Computed values

Calculations on wurtzite gallium monophosphide with G0W0@r2SCAN yield a theoretical Eg^G₀W₀ of 2.37 eV. Experiment gives GaP (P63mc) a band gap of 2.19 eV (nanostructure, film, 10 K, photoluminescence excitation).
Calculations on HfSiO4 (space group I41/amd) with G0W0@r2SCAN yield a theoretical Eg^G₀W₀ of 8.28 eV. Measurements on HfSiO4 (amorphous) find a band gap of 6.0 eV.
Calculations on Sm3GaO6 (space group Cmc2_1) with G0W0@r2SCAN (remark: 4f levels left out) yield a theoretical Eg^G₀W₀ of 5.83 eV.
With G0W0@r2SCAN, we obtain for Na2Te4O9 (space group P-1) a theoretical Eg^G₀W₀ of 4.80 eV.
With G0W0@r2SCAN, we obtain for ZrSnO4 (space group P2/c) a theoretical Eg^G₀W₀ of 5.74 eV.
With G0W0@r2SCAN, we obtain for rhombohedral tetraaluminium tricarbide a theoretical Eg^G₀W₀ of 2.41 eV. Experimentally, it has a band gap of 2.3 eV (single crystal, optical absorption).
Calculations on Ag2HgI2 (space group R-3m) with G0W0@r2SCAN yield a theoretical Eg^G₀W₀ of 2.39 eV.
With G0W0@r2SCAN, we obtain for Y3ScO6 (space group R-3) a theoretical Eg^G₀W₀ of 6.85 eV.